At the r2SCAN meta-GGA level, a Sc<sub>3</sub>In<sub>2</sub>Te<sub>6</sub>(110) slab in C2/m (17.8 Å film) shows a surface energy of 0.4 J/m2.

According to SOGGA, a Heusler NbCo<sub>2</sub>Al(110) slab (8.3 Å film) (remark: doubtful: it includes the strain energy of another functional's geometry) has a surface energy of 2.5 J/m2.

According to OFR2, YLuO<sub>3</sub> in Pnma has an energy at which optical absorption first reaches 10 per micrometre of 5.158 eV, a reflectance at 589 nm of 13.91 %, an optical constant n at 589 nm of 2.190, an extinction coefficient at 589 nm of 0.000, an optical constant n at 193 nm of 2.703 and an extinction coefficient at 193 nm of 0.997.

According to rev-vdW-DF2, a neutral germanium-on-rhodium antisite (GeRh) (site 1 of 3) in La<sub>2</sub>Rh<sub>4</sub>Ge<sub>3</sub>Si in P-4m2 (40-atom cell) has a density of states N(E) averaged over approximately E<sub>F</sub> ± 0.4 eV of 0.624 states/eV per atom.

At the DFT (PBEsol) level, a NaCl-type neptunium monotelluride(110) slab (8.6 Å film) (remark: doubtful) shows a magnetic moment of 2.3 μ_B/atom.

At the BEEF-vdW level, niobium incorporated on the tantalum sublattice (NbTa) in ZrTaS<sub>2</sub>Te<sub>2</sub> in P3m1 (1 in 4) (remark: doubtful: it includes the strain energy of another functional's geometry) shows a substitution energy E<sub>sub</sub> of -0.3 eV.

According to MS1, a nanosheet of C<sub>3</sub>N<sub>2</sub>H<sub>4</sub>I in C2/m (1 layer) has a theoretical smallest direct gap of 2.946 eV.

According to r2SCAN meta-GGA, nickel incorporated on the manganese sublattice (NiMn) in Hf<sub>3</sub>Mn<sub>2</sub>Ir in P4/mmm (1 in 8) has a substitution energy E<sub>sub</sub> of -0.9 eV.

At the r2SCAN meta-GGA level, a thin (101)-oriented layer of Lu<sub>2</sub>BiO<sub>2</sub> (about 7 Å thick (on the ordered crystal's own axes), with La for the outermost Lu) shows a theoretical band gap of 0.0 eV.

At the HSE06 hybrid DFT level, a Ge-on-Al substitution (site 2 of 3) in ordered In0.2Ga0.2Al0.6N in Cm, no. 8 (1 in 9) (remark: doubtful: it includes the strain energy of another functional's geometry) shows a substitution energy E<sub>sub</sub> of 4.2 eV.

According to DFT-LDA, Co<sub>3</sub>IrPt<sub>4</sub>Si<sub>4</sub> in I-42m (remark: doubtful: it includes the strain energy of another functional's geometry) has an excess enthalpy over a mechanical mixture of P4/nmm CoPtSi and P4/nmm IrPtSi of 4.344 meV/atom.

At the DFT (PBEsol) level, nitrogen incorporated on the carbon sublattice (NC) (next to 1 Hf, 2 Nb and 3 Ta) in Hf<sub>2</sub>Ta<sub>3</sub>Nb<sub>3</sub>C<sub>8</sub> in C2/m (12.5% N) shows a density of states N(E) averaged over approximately E<sub>F</sub> ± 0.4 eV of 0.295 states/eV per atom.

According to TM, a SrMgCu<sub>2</sub>Zn<sub>2</sub>(11-20) slab in P-3m1 (4.3 Å film) (remark: doubtful: it includes the strain energy of another functional's geometry) has a surface energy of 1.1 J/m2.

According to LAK, Ba substituting for Ta in ferroelectric LiTaO3 in R3c (1 in 8) has a total spin moment per cell of 3 Bohr magnetons and a max. atomic spin moment m<sub>s</sub> of 0.597 Bohr magnetons.

At the r2SCAN meta-GGA level, a BaIrP(001) slab in Cmce (7.7 Å film) shows a surface energy of 1.3 J/m2.

According to HSE06+D3(BJ), a nanosheet of SbTeCl has a theoretical widest band gap in the vicinity of the Fermi level of 2.135 eV and a theoretical E<sub>gap</sub> (HOMO-LUMO) of 2.135 eV.

At the r2SCAN meta-GGA level, TiV<sub>2</sub>Cr in P4/mmm shows a density of states N(E) averaged over approximately E<sub>F</sub> ± 0.2 eV of 1.490 states/eV per atom and an average electron speed at the Fermi level of 2.931 10⁵ m/s.

At the HSE06 hybrid DFT level, Zn substituting for W in HfWSi in Pnma (1 in 8) shows a substitution energy E<sub>sub</sub> of 1.1 eV.

At the HSE06 hybrid DFT level, a thin (010)-oriented layer of Ru<sub>3</sub>Ga<sub>2</sub>Al (about 13 Å thick ({110} on the underlying cubic axes), with Ge for the outermost Ga) shows a work function φ of 4.6 eV.

At the OFR2 level, Zn substituting for Si in BaCuAlSi2 in I-4m2 (1 in 10) (remark: doubtful: it includes the strain energy of another functional's geometry) shows a substitution energy E<sub>sub</sub> of 0.0 eV.

At the N12 level, NbWMo in I4mm (remark: doubtful: it includes the strain energy of another functional's geometry) shows a formation energy per atom of -0.1 eV atom⁻¹.

According to DFT (PBEsol), a neutral copper-on-selenium antisite (CuSe) in CuMn<sub>2</sub>InSe<sub>4</sub> in I-42m (32-atom cell) has a theoretical E<sub>gap</sub> (HOMO-LUMO) of 0.000 eV.

At the DFT (PBEsol) level, Mg<sub>4</sub>SnSe<sub>2</sub>STe<sub>2</sub> in Pm (remark: doubtful) shows an average electron effective mass of 0.26 mₑ.

At the r2SCAN+rVV10 level, a nanosheet of FeWO<sub>4</sub>Cl in P4/nmm (2 layers) (remark: not the ground state) shows a magnetic moment of 0.7 μ_B/atom.

According to mBEEF, wolframite-type nickel(II) molybdate in P2/c (remark: not the ground state) has a max. atomic spin moment m<sub>s</sub> of 1.643 Bohr magnetons. In experiments on NiMoO4 (C2/m), the ordered moment is 1.62 μB (for Ni, 1.5 K, neutron powder diffraction).

According to HSE06 hybrid DFT, a neutral fluorine vacancy defect (VF) (site 5 of 6) in K<sub>2</sub>AsHF<sub>6</sub> in P1 (30-atom cell) has a theoretical widest band gap in the vicinity of the Fermi level of 2.786 eV, a theoretical E<sub>gap</sub> (HOMO-LUMO) of 2.786 eV and a total spin moment per cell of 1 Bohr magnetons.

At the HSE06 hybrid DFT level, a Ba<sub>2</sub>HgAsBi(100) slab in Cmc2<sub>1</sub> (4.8 Å film) shows an E<sub>vac</sub> − E<sub>CBM</sub> of 1.7 eV.

At the HSE06 hybrid DFT level, a neutral hydrogen interstitial defect (H<sub>i</sub>) in PtInF<sub>6</sub> in P-1 (32-atom cell) shows a density of states N(E) averaged over approximately E<sub>F</sub> ± 0.4 eV of 0.116 states/eV per atom.

At the r2SCAN+rVV10 level, selenium incorporated on the tin sublattice (SeSn) (6-fold site) in tritin tetraoxide (Sn<sub>3</sub>O<sub>4</sub>) in P2<sub>1</sub>/c (1 in 12) shows a theoretical widest band gap in the vicinity of the Fermi level of 1.514 eV and a theoretical E<sub>gap</sub> (HOMO-LUMO) of 1.514 eV. As measured, Sn3O4 (P21/c) has a band gap of 2.46 eV (powder, nanostructure, UV-vis diffuse reflectance).

At the DFT (PBEsol) level, BaAl<sub>2</sub>Ti<sub>2</sub>O<sub>8</sub> in P-3 (remark: doubtful) shows a m<sub>h</sub>* (harmonic average over directions) of 3.923 mₑ.

At the mBEEF level, bismuth incorporated on the tungsten sublattice (BiW) in WCrO<sub>4</sub> in Cmmm (1 in 4) (remark: not the ground state; doubtful: it includes the strain energy of another functional's geometry) shows a substitution energy E<sub>sub</sub> of 2.9 eV.

According to HSE06 hybrid DFT, Mn<sub>2</sub>CoNi in I-4m2 (remark: doubtful: it includes the strain energy of another functional's geometry) has a formation energy per atom of 0.3 eV atom⁻¹.